First-principles data

Formula	Symmetry	Case	Functional	Result	experiment
Sr<sub>2</sub>Sb<sub>2</sub>O<sub>2</sub>S<sub>3</sub>	C2/m, no. 12	+2.4% biaxial strain in (001), no Poisson relaxation	DD-RSH-CAM	calculated band gap 1.76 eV	unstrained Sr2Sb2O2S3 (P21/c): band gap 2.44 eV (powder, diffuse reflectance)
Ca<sub>2</sub>N<sub>2</sub>S	C2/c, no. 15	-0.8% uniaxial deformation along [010]	HSE06 hybrid DFT	volume 18.0 Å³/atom	-